r2SCAN+rVV10 gives Rb2Pt3USe6 (Fmmm) a modulus of elasticity in shear of 11.7 GPa, a Young's modulus (Y) of 30.7 GPa, a Poisson's ratio σ of 0.32, a theoretical density of 7.47 g cm⁻³, an incompressibility K of 24.4 GPa and an A^U of 1.2.
r²SCAN gives Mn$_{6}$Ga$_{2}$C (P4/mmm) a modulus of elasticity in shear of 66.7 GPa, a Young's modulus (Y) of 164 GPa, a Poisson's ratio σ of 0.23, a theoretical density of 6.69 g cm⁻³, an incompressibility K of 98.6 GPa and an A^U of 0.44.
r2SCAN+rVV10 predicts that C4H8CuN4O8 (C2/c) has a modulus of elasticity in shear of 14.3 GPa, a Young's modulus (Y) of 37.0 GPa, a Poisson's ratio σ of 0.29, a theoretical density of 2.20 g cm⁻³, an incompressibility K of 26.0 GPa and an A^U of 2.0.
When LaAlO3 (R-3c) is measured, the bulk modulus is 195.8 GPa (average of Carpenter et al.'s measured elastic constants). When LaAlO3 (pseudocubic perovskite, R-3c) is measured, the density is 6.51 g/cm³ (single crystal, 298 K). r²SCAN gives cubic LaAlO$_{3}$ a modulus of elasticity in shear of 144 GPa, a Young's modulus (Y) of 352 GPa, a Poisson's ratio σ of 0.22, a theoretical density of 6.54 g cm⁻³, an incompressibility K of 212 GPa and an A^U of 0.20.
r²SCAN predicts that ScAsTe (P4/nmm) has a modulus of elasticity in shear of 37.9 GPa, a Young's modulus (Y) of 96.4 GPa, a Poisson's ratio σ of 0.27, a theoretical density of 6.12 g cm⁻³, an incompressibility K of 65.5 GPa and an A^U of 0.78.
r²SCAN gives NiRu$_{2}$Pt$_{8}$ (C2/m) a modulus of elasticity in shear of 101 GPa, a Young's modulus (Y) of 269 GPa, a Poisson's ratio σ of 0.33, a theoretical density of 18.8 g cm⁻³, an incompressibility K of 261 GPa and an A^U of 0.24.
In the lab, NiAl (Pm-3m) shows a shear modulus of 71.5 GPa (polycrystal, 295 K), a Young's modulus of 188 GPa (polycrystal, 298 K), a Poisson's ratio of 0.307, a density of 5.9 g/cm³ (B2) and a bulk modulus of 166 GPa. r²SCAN gives B2 NiAl (Pm$\bar{3}$m) a modulus of elasticity in shear of 84.4 GPa, a Young's modulus (Y) of 219 GPa, a Poisson's ratio σ of 0.30, a theoretical density of 6.06 g cm⁻³, an incompressibility K of 178 GPa and an A^U of 1.8.
r2SCAN+rVV10 predicts that Zn(NH$_{3}$)$_{2}$Se$_{4}$ (P2$_{1}$) has a modulus of elasticity in shear of 10.6 GPa, a Young's modulus (Y) of 26.7 GPa, a Poisson's ratio σ of 0.26, a theoretical density of 3.64 g cm⁻³, an incompressibility K of 18.8 GPa and an A^U of 0.25.
r2SCAN+rVV10 gives La3AuTe2 (C2/m) a modulus of elasticity in shear of 20.4 GPa, a Young's modulus (Y) of 54.7 GPa, a Poisson's ratio σ of 0.34, a theoretical density of 7.38 g cm⁻³, an incompressibility K of 58.3 GPa and an A^U of 1.4.
r²SCAN gives B2 ScAl (Pm$\bar{3}$m) a modulus of elasticity in shear of 47.1 GPa, a Young's modulus (Y) of 119 GPa, a Poisson's ratio σ of 0.26, a theoretical density of 3.12 g cm⁻³, an incompressibility K of 81.9 GPa and an A^U of 6.5.
r²SCAN gives La3AgAl3Ge2 (P-62m) a modulus of elasticity in shear of 25.6 GPa, a Young's modulus (Y) of 68.5 GPa, a Poisson's ratio σ of 0.34, a theoretical density of 5.93 g cm⁻³, an incompressibility K of 69.9 GPa and an A^U of 7.9.
r²SCAN predicts that LiCaP (Pnma) has a modulus of elasticity in shear of 40.2 GPa, a Young's modulus (Y) of 95.4 GPa, a Poisson's ratio σ of 0.19, a theoretical density of 2.27 g cm⁻³, an incompressibility K of 48.4 GPa and an A^U of 0.81.